Task: estimate the DFT-r2SCAN result for ZrNbN₂ (P6̄m2) (+4.5% uniaxial strain along [11-20]).
Answer: average volume per atom 12 Å³ per atom

Q: What does DFT-r2SCAN give for a 2D sheet of Bi₅SbSeTe₈ (+2% biaxial strain in its plane)?
A: The average nearest-neighbour interatomic distance is 3.083 Å, the thickness between the outermost atoms is 7.361 Å, the distance from bismuth to the closest atom in its first coordination shell is 3.063 Å and the d_max from Bi to its first coordination shell is 3.263 Å.

Task: estimate the DFT (LDA) result for Mo3WS8 (Imm2).
Answer: average volume per atom 17 Å³ per atom

Task: estimate the PBE+D3(BJ) result for ordered MoS₁.₅Se₀.₅ (P3m1).
Answer: average volume per atom 18 Å³ per atom

Experimentally, CrTe2 (P-3m1) has a saturation moment per atom of 0.7 μB (magnetisation).
Q: What does DFT-PBEsol give for 1T-CrTe₂?
A: The net magnetic moment μ is 0.8 μ_B/atom.

Q: What does DFT-PBEsol give for Sn4GeSi7 (Pm) (-2% biaxial strain in the (001) plane)?
A: The average volume per atom is 24 Å³ per atom.

Task: estimate the HSE06@PBE result for SnGe₂SiO₈ (C2).
Answer: calculated electronic band gap 4.8 eV

When NaInO2 (CsCl2I type, R-3m) at ambient pressure is measured, a = 3.235, c = 16.35 Å.
Task: estimate the DFT-PBE result for NaInO₂ (R3̄m) (at 20 GPa).
Answer: unit-cell parameter a 3.160 Å, lattice parameter c 15.34 Å, density 6.378 g/cm^3 and average nearest-neighbour interatomic distance 2.200 Å